Calculated properties

Experimentally, Al1 Co2 Mn1 (Fm-3m) has a saturation moment per atom of 1 μB. Calculations on Al1 Co2 Mn1 [Fm-3m, #225] with DFT (r2SCAN) yield a net magnetization of 1.0 μB/atom. Experimentally, NiAl (Pm-3m) has a density of 5.86 g/cm³. With DFT (r2SCAN), we obtain for beta-NiAl a D<sub>calc</sub> of 6.06 g/cm³, an E<sub>compound</sub> − E<sub>competing</sub> phases of -57 meV per atom, a cohesive energy of 4.80 eV atom⁻¹ and a DOS(E<sub>F</sub>) of 0.39 per eV per atom. With DFT (r2SCAN), we obtain for calcite-type AlBO<sub>3</sub> [R-3c, #167] a formation enthalpy of -3.0 eV atom⁻¹. Calculations on Ba2 Co2 O5 [P4/mmm, #123] with DFT (r2SCAN) yield a formation enthalpy of -2.0 eV atom⁻¹. Calculations on Hf1 Os1 P1 [P-62m, #189] (wavelength: 633, thickness: 10) with DFT (r2SCAN) yield a CIE 1976 a,b chroma of 2, an α<sub>sol</sub> (flat surface) of 49 %, a luminous transmittance T<sub>lum</sub> at a film thickness of 10 nm of 24 % and a width of the photon-energy interval showing hyperbolic behaviour of 0.00 eV. With DFT (r2SCAN), we obtain for H2 O4 Si1 Sr1 [P4bm, #100] a net magnetization of 0.0 μB/atom. With DFT (r2SCAN), we obtain for As2 Mn2 Sr1 [P-3m1, #164] a D<sub>calc</sub> of 4.97 g/cm³ and a cohesive energy of 3.73 eV atom⁻¹. With hybrid DFT (HSE06), we obtain for Li2SrF4 [I422] a computed band-gap energy of 9.3 eV. Calculations on Be5Mn2Cr2S9 [I-4m2] with DFT (r2SCAN) yield a D<sub>calc</sub> of 2.98 g/cm³, an E<sub>compound</sub> − E<sub>competing</sub> phases of 55 meV per atom and a cohesive energy of 4.36 eV atom⁻¹. Calculations on Cr1 F4 K6 Mo1 O7 [P3m1, #156] with DFT (r2SCAN) yield an ε<sub>elec</sub> from r2SCAN of 2.37. Calculations on As1 Mn1 O1 Y1 [P4/nmm, #129] with r²SCAN+rVV10 yield a D<sub>calc</sub> of 5.75 g/cm³, an E<sub>compound</sub> − E<sub>competing</sub> phases of -71 meV per atom and a cohesive energy of 5.61 eV atom⁻¹. As measured, La2 Ni1 O4 (I4/mmm) has a volume of 13.61 Å³/atom (diffraction). Calculations on La2 Ni1 O4 [I4/mmm, #139] with DFT (r2SCAN) yield a cell volume per atom of 13 A^3/atom. With DFT (r2SCAN), we obtain for Li2 O3 Th1 [C2/c, #15] (remark: the crystal is unstable) an oxidative stability limit versus lithium of 1.77 V and an onset voltage of reduction relative to lithium of 0.11 V. Calculations on Ge1 Mn1 O1 Th1 [P4/nmm, #129] with r²SCAN+rVV10 yield a site magnetic moment (max.) of 3.72 μ_B, a volume magnetization μ<sub>0M</sub> of 0.00 T, a modulus of the electron spin polarization P(E<sub>F</sub>) of 0.0 % and an energy by which FM order is favored over the best competing order of -296 meV per magnetic atom. Calculations on B1 Ba1 La1 O4 [P-42<sub>1</sub>m, #113] with DFT (r2SCAN) yield an in-plane strain for the best simple symmetry-conserving match to the germanium (001) substrate of 2.9 %. With DFT (r2SCAN), we obtain for Mn1 Mo1 P1 [Pnma, #62] a D<sub>calc</sub> of 7.92 g/cm³, an E<sub>compound</sub> − E<sub>competing</sub> phases of 9 meV per atom, a cohesive energy of 4.59 eV atom⁻¹ and a DOS(E<sub>F</sub>) of 0.45 per eV per atom. Calculations on B1 Ba1 Lu1 Mg1 O5 [P4bm, #100] with DFT (r2SCAN) yield a lattice mismatch strain on Si(001) (best symmetry-preserving match) of 1.1 %, a smallest commensurate supercell area on Si(001) with at most 2% strain of 30 Å², an in-plane strain for the best simple symmetry-conserving match to the silicon (001) substrate of 1.1 % and a strain ε at the optimal simple lattice match with Si(001) of 1.1 %. With DFT (r2SCAN), we obtain for C14 Laves phase Mo<sub>2</sub>Ni<sub>3</sub>Si a D<sub>calc</sub> of 9.11 g/cm³, a cohesive energy of 5.33 eV atom⁻¹ and a DOS(E<sub>F</sub>) of 0.71 per eV per atom. With DFT (r2SCAN), we obtain for C2 O6 Sr1 Zn1 [P-42<sub>1</sub>m, #113] a formation enthalpy of -2.0 eV atom⁻¹. Experimentally, MnAs (P63/mmc) has a formation enthalpy of -0.295 eV/atom (hexagonal, 298 K). Calculations on α-MnAs [P6<sub>3</sub>/mmc, #194] with DFT (r2SCAN) yield a formation enthalpy of -0.4 eV atom⁻¹. With hybrid DFT (HSE06), we obtain for B2 O5 Ra1 Sr1 [P4/nbm, #125] a computed direct gap E<sub>g</sub>^dir of 6.48 eV. Calculations on CaZnOSe [P63mc] with DFT (r2SCAN) yield a net magnetization of 0.0 μB/atom. Calculations on O4 Si1 V2 [Fd-3m, #227] with DFT (r2SCAN) yield a site magnetic moment (max.) of 2.05 μ_B, a volume magnetization μ<sub>0M</sub> of 0.00 T and an energy by which FM order is favored over the best competing order of -448 meV per magnetic atom. As measured, Cl3 Mn1 Rb1 (hexagonal, hexagonal BaTiO3 type, P63/mmc) has a density of 3.1 g/cm³ (immersion). Calculations on Cl3 Mn1 Rb1 [Pm-3m, #221] with r²SCAN+U yield a D<sub>calc</sub> of 3.14 g/cm³ and an E<sub>compound</sub> − E<sub>competing</sub> phases of -7 meV per atom. Calculations on Be2 Co1 S3 [I-4m2, #119] with DFT (r2SCAN) yield a D<sub>calc</sub> of 3.07 g/cm³, an E<sub>compound</sub> − E<sub>competing</sub> phases of 30 meV per atom and a cohesive energy of 4.49 eV atom⁻¹. Calculations on Cr1 Fe1 O3 [R32, #155] with r²SCAN+U yield a formation enthalpy of -2.0 eV atom⁻¹. With DFT (r2SCAN), we obtain for Be1 Co1 Mn1 Rh3 [P4/nmm, #129] a formation enthalpy of -0.3 eV atom⁻¹. With DFT-PBE, we obtain for Ca1 Mn2 Si2 [I4/mmm, #139] a net magnetization of 0.0 μB/atom. With r²SCAN+U, we obtain for F3 Fe1 [P-31c, #163] a computed direct gap E<sub>g</sub>^dir of 4.08 eV. With DFT (r2SCAN), we obtain for La1 Mn2 Si2 [I4/mmm, #139] a formation enthalpy of -0.6 eV atom⁻¹. With DFT (r2SCAN), we obtain for Co3 Si1 [P6<sub>3</sub>/mmc, #194] a cell volume per atom of 11 A^3/atom. With PBEsol+DMFT at 600 K, we obtain for Ba2 O4 Tc1 [I4/mmm, #139] (double counting: following, kelvin: 600) a smaller of the magnetic-ion shares of the valence and conduction band edge states in DMFT, taken as 0 when no gap exists or a wide band sets it of 67 %.